Computed values

LiGe$_2$As$_3$ [No. 44] by PET-OMat-S (machine-learned potential) -> modulus of rigidity (Hill average) 22.00 GPa, VRH Young's modulus 56.14 GPa, Poisson's ratio ν$_H$ in the Hill approximation 0.276, longitudinal wave speed c$_L$ in a polycrystal 4.035 km/s, polycrystalline transverse sound velocity 2.244 km/s, Debye temperature from elastic constants 258.4 K
ZrNi2Si3 [I4/mmm] by MACE-MPA-0 (machine-learned potential) -> modulus of rigidity (Hill average) 81.72 GPa, VRH Young's modulus 205.6 GPa, elastic stiffness constant C$_{11}$ 257.9 GPa, elastic stiffness constant C$_{12}$ 56.29 GPa, elastic stiffness constant C$_{13}$ 106.3 GPa, elastic stiffness constant C$_{33}$ 223.2 GPa
RhCo$_5$ [No. 189] by MACE-MPA-0 (machine-learned potential) -> modulus of rigidity (Hill average) 91.16 GPa, VRH Young's modulus 237.7 GPa, elastic stiffness constant C$_{11}$ 335.5 GPa, elastic stiffness constant C$_{12}$ 149.4 GPa, elastic stiffness constant C$_{13}$ 116.5 GPa, elastic stiffness constant C$_{33}$ 380.9 GPa
CsRbAgAs [No. 11] by MACE-MPA-0 (machine-learned potential) -> modulus of rigidity (Hill average) 6.97 GPa, VRH Young's modulus 18.13 GPa, Poisson's ratio ν$_H$ in the Hill approximation 0.301, longitudinal wave speed c$_L$ in a polycrystal 2.301 km/s, polycrystalline transverse sound velocity 1.229 km/s, Debye temperature from elastic constants 123.7 K
Sn$_2$PbS$_3$ [No. 139], on the lattice of Sn2HgS3 by r2SCAN+rVV10 -> modulus of rigidity (Hill average) 32.74 GPa, VRH Young's modulus 86.89 GPa, elastic stiffness constant C$_{11}$ 141.2 GPa, elastic stiffness constant C$_{12}$ 111.3 GPa, elastic stiffness constant C$_{13}$ 20.95 GPa, elastic stiffness constant C$_{33}$ 172.0 GPa
RuFeCu4 [Pmmm] by SevenNet-0 (machine-learned potential) -> modulus of rigidity (Hill average) 23.73 GPa, VRH Young's modulus 67.46 GPa, Poisson's ratio ν$_H$ in the Hill approximation 0.421, longitudinal wave speed c$_L$ in a polycrystal 4.356 km/s, polycrystalline transverse sound velocity 1.606 km/s, Debye temperature from elastic constants 234.7 K
Pb2SnS3 [Pmmn] by SOGGA -> modulus of rigidity (Hill average) 30.24 GPa, VRH Young's modulus 77.06 GPa, relative energy vs. the Immm polymorph 1.31 meV per atom, Poisson's ratio ν$_H$ in the Hill approximation 0.274, longitudinal wave speed c$_L$ in a polycrystal 3.704 km/s, polycrystalline transverse sound velocity 2.066 km/s
Sr$_6$CSeCl$_6$ [No. 123] by SevenNet-0 (machine-learned potential) -> modulus of rigidity (Hill average) 18.01 GPa, VRH Young's modulus 46.53 GPa, elastic stiffness constant C$_{11}$ 85.52 GPa, elastic stiffness constant C$_{12}$ 13.23 GPa, elastic stiffness constant C$_{13}$ 13.03 GPa, elastic stiffness constant C$_{33}$ 85.49 GPa
Ag$_8$Fe [No. 139] by SevenNet-l3i5 (machine-learned potential) (remark: not the ground state) -> modulus of rigidity (Hill average) 26.73 GPa, VRH Young's modulus 73.89 GPa, elastic stiffness constant C$_{11}$ 150.4 GPa, elastic stiffness constant C$_{12}$ 70.73 GPa, elastic stiffness constant C$_{13}$ 93.14 GPa, elastic stiffness constant C$_{33}$ 125.5 GPa
GdWO4 [Cmmm] by MACE-MPA-0 (machine-learned potential) -> modulus of rigidity (Hill average) 63.45 GPa, VRH Young's modulus 167.9 GPa, Poisson's ratio ν$_H$ in the Hill approximation 0.323, longitudinal wave speed c$_L$ in a polycrystal 5.507 km/s, polycrystalline transverse sound velocity 2.815 km/s, Debye temperature from elastic constants 389.6 K
SmB5C [P4mm] by SevenNet-l3i5 (machine-learned potential) -> modulus of rigidity (Hill average) 59.79 GPa, VRH Young's modulus 160.0 GPa, elastic stiffness constant C$_{11}$ 328.3 GPa, elastic stiffness constant C$_{12}$ 62.14 GPa, elastic stiffness constant C$_{13}$ 81.07 GPa, elastic stiffness constant C$_{33}$ 382.4 GPa
Ti$_5$Mo$_6$Cu [No. 71] by MACE-MPA-0 (machine-learned potential) -> modulus of rigidity (Hill average) 14.90 GPa, VRH Young's modulus 43.15 GPa, Poisson's ratio ν$_H$ in the Hill approximation 0.448, longitudinal wave speed c$_L$ in a polycrystal 4.476 km/s, polycrystalline transverse sound velocity 1.377 km/s, Debye temperature from elastic constants 187.4 K
Sc$_3$Ag$_3$VSe$_8$ [No. 166] by PET-OMat-S (machine-learned potential) -> modulus of rigidity (Hill average) 7.64 GPa, VRH Young's modulus 21.83 GPa, elastic stiffness constant C$_{11}$ 86.60 GPa, elastic stiffness constant C$_{12}$ 35.33 GPa, elastic stiffness constant C$_{13}$ 39.60 GPa, elastic stiffness constant C$_{33}$ 65.36 GPa
Rb2TlAs [Amm2], on the lattice of Cs2TlAs by SevenNet-0 (machine-learned potential) (remark: doubtful: it relaxed to a cell whose proportions differ from the given one's by over 8%) -> modulus of rigidity (Hill average) 4.53 GPa, VRH Young's modulus 9.68 GPa, Poisson's ratio ν$_H$ in the Hill approximation 0.067, longitudinal wave speed c$_L$ in a polycrystal 1.537 km/s, polycrystalline transverse sound velocity 1.047 km/s, Debye temperature from elastic constants 95.39 K
Sc$_3$InO$_6$ [No. 146] by SevenNet-l3i5 (machine-learned potential) -> modulus of rigidity (Hill average) 70.03 GPa, VRH Young's modulus 184.3 GPa, elastic stiffness constant C$_{11}$ 280.7 GPa, elastic stiffness constant C$_{12}$ 142.8 GPa, elastic stiffness constant C$_{13}$ 112.0 GPa, elastic stiffness constant C$_{33}$ 225.2 GPa
ZnP2 [R3m], on the lattice of HgP2 by rev-vdW-DF2 -> modulus of rigidity (Hill average) 12.17 GPa, VRH Young's modulus 29.41 GPa, elastic stiffness constant C$_{11}$ 89.91 GPa, elastic stiffness constant C$_{12}$ 9.68 GPa, elastic stiffness constant C$_{13}$ 0.99 GPa; vs measured: ZnP2 (P43212): shear modulus = 39.3 GPa (by ultrasound, on a single crystal)
Pd$_7$Al [No. 139] by PET-OMAD-S (machine-learned potential) -> modulus of rigidity (Hill average) 49.81 GPa, VRH Young's modulus 137.2 GPa, elastic stiffness constant C$_{11}$ 217.6 GPa, elastic stiffness constant C$_{12}$ 168.0 GPa, elastic stiffness constant C$_{13}$ 172.5 GPa, elastic stiffness constant C$_{33}$ 222.5 GPa
FeRhAl$_2$ [No. 123], on the lattice of FeCoAl2 by SevenNet-0 (machine-learned potential) -> modulus of rigidity (Hill average) 85.76 GPa, VRH Young's modulus 235.9 GPa, elastic stiffness constant C$_{11}$ 370.5 GPa, elastic stiffness constant C$_{12}$ 294.5 GPa, elastic stiffness constant C$_{13}$ 283.3 GPa, elastic stiffness constant C$_{33}$ 377.6 GPa
NiAg2CuAl4 [P3m1] by PET-OMat-S (machine-learned potential) -> modulus of rigidity (Hill average) 39.49 GPa, VRH Young's modulus 105.6 GPa, elastic stiffness constant C$_{11}$ 173.4 GPa, elastic stiffness constant C$_{12}$ 95.99 GPa, elastic stiffness constant C$_{13}$ 63.70 GPa, elastic stiffness constant C$_{33}$ 181.7 GPa
NdIr$_2$Cd [No. 51] by MACE-MPA-0 (machine-learned potential) -> modulus of rigidity (Hill average) 35.62 GPa, VRH Young's modulus 95.11 GPa, Poisson's ratio ν$_H$ in the Hill approximation 0.335, longitudinal wave speed c$_L$ in a polycrystal 3.411 km/s, polycrystalline transverse sound velocity 1.700 km/s, Debye temperature from elastic constants 203.9 K
Pb$_2$CdSnS$_4$ [No. 166] by SevenNet-l3i5 (machine-learned potential) -> modulus of rigidity (Hill average) 20.68 GPa, VRH Young's modulus 55.48 GPa, elastic stiffness constant C$_{11}$ 79.78 GPa, elastic stiffness constant C$_{12}$ 46.85 GPa, elastic stiffness constant C$_{13}$ 46.80 GPa, elastic stiffness constant C$_{33}$ 83.81 GPa
Mg$_2$Cu$_5$O$_7$ [No. 44] by PET-OMat-S (machine-learned potential) (remark: doubtful: it relaxed to a cell whose proportions differ from the given one's by over 8%) -> modulus of rigidity (Hill average) 18.57 GPa, VRH Young's modulus 53.12 GPa, Poisson's ratio ν$_H$ in the Hill approximation 0.431, longitudinal wave speed c$_L$ in a polycrystal 5.628 km/s, polycrystalline transverse sound velocity 1.964 km/s, Debye temperature from elastic constants 292.1 K
Nb$_2$MoCo [No. 123] by MACE-MPA-0 (machine-learned potential) -> modulus of rigidity (Hill average) 59.99 GPa, VRH Young's modulus 164.0 GPa, elastic stiffness constant C$_{11}$ 330.6 GPa, elastic stiffness constant C$_{12}$ 157.6 GPa, elastic stiffness constant C$_{13}$ 144.7 GPa, elastic stiffness constant C$_{33}$ 295.6 GPa
FrKNaBi [No. 164] by PET-MAD-S 1.6 (machine-learned potential) -> modulus of rigidity (Hill average) 8.61 GPa, VRH Young's modulus 20.31 GPa, elastic stiffness constant C$_{11}$ 24.73 GPa, elastic stiffness constant C$_{12}$ 6.43 GPa, elastic stiffness constant C$_{13}$ 1.61 GPa, elastic stiffness constant C$_{33}$ 26.23 GPa
Ba3CaTe4 [P4/mmm] by PET-OMat-S (machine-learned potential) -> modulus of rigidity (Hill average) 17.02 GPa, VRH Young's modulus 42.84 GPa, elastic stiffness constant C$_{11}$ 50.75 GPa, elastic stiffness constant C$_{12}$ 27.37 GPa, elastic stiffness constant C$_{13}$ 10.15 GPa, elastic stiffness constant C$_{33}$ 69.11 GPa
CrMoPt$_6$ [No. 187] by MACE-MPA-0 (machine-learned potential) -> modulus of rigidity (Hill average) 91.55 GPa, VRH Young's modulus 243.6 GPa, elastic stiffness constant C$_{11}$ 407.6 GPa, elastic stiffness constant C$_{12}$ 184.3 GPa, elastic stiffness constant C$_{13}$ 152.7 GPa, elastic stiffness constant C$_{33}$ 369.1 GPa
ordered Ga$_{0.5}$Al$_{0.5}$As [No. 12] by PET-OMAD-S+D3(BJ) (machine-learned potential) -> modulus of rigidity (Hill average) 30.18 GPa, VRH Young's modulus 78.40 GPa, Poisson's ratio ν$_H$ in the Hill approximation 0.299, empirically predicted hardness H$_V$ 4.557 GPa, longitudinal wave speed c$_L$ in a polycrystal 4.823 km/s, polycrystalline transverse sound velocity 2.583 km/s
RuAsSe [No. 4] by PET-OMAD-S (machine-learned potential) -> modulus of rigidity (Hill average) 87.18 GPa, VRH Young's modulus 216.3 GPa, Poisson's ratio ν$_H$ in the Hill approximation 0.240, longitudinal wave speed c$_L$ in a polycrystal 5.602 km/s, polycrystalline transverse sound velocity 3.274 km/s, Debye temperature from elastic constants 417.5 K
In$_5$BSb$_6$ [No. 21] by PET-MAD-S 1.6 (machine-learned potential) -> modulus of rigidity (Hill average) 24.60 GPa, VRH Young's modulus 63.05 GPa, Poisson's ratio ν$_H$ in the Hill approximation 0.281, empirically predicted hardness H$_V$ 3.715 GPa, longitudinal wave speed c$_L$ in a polycrystal 3.734 km/s, polycrystalline transverse sound velocity 2.060 km/s
Zr$_2$CoZn [No. 123] by PET-OMat-S (machine-learned potential) (remark: not the ground state) -> modulus of rigidity (Hill average) 12.64 GPa, VRH Young's modulus 36.57 GPa, elastic stiffness constant C$_{11}$ 159.4 GPa, elastic stiffness constant C$_{12}$ 90.18 GPa, elastic stiffness constant C$_{13}$ 90.99 GPa, elastic stiffness constant C$_{33}$ 156.5 GPa
LaH2Br [R-3m] by rev-vdW-DF2 -> modulus of rigidity (Hill average) 20.36 GPa, VRH Young's modulus 50.76 GPa, elastic stiffness constant C$_{11}$ 106.2 GPa, elastic stiffness constant C$_{12}$ 29.30 GPa, elastic stiffness constant C$_{13}$ 9.34 GPa
HgZn$_3$Se$_3$Te [No. 156] by Stillinger-Weber (force field) -> modulus of rigidity (Hill average) 24.63 GPa, VRH Young's modulus 65.78 GPa, elastic stiffness constant C$_{11}$ 109.9 GPa, elastic stiffness constant C$_{12}$ 54.32 GPa, elastic stiffness constant C$_{13}$ 45.79 GPa, elastic stiffness constant C$_{33}$ 92.77 GPa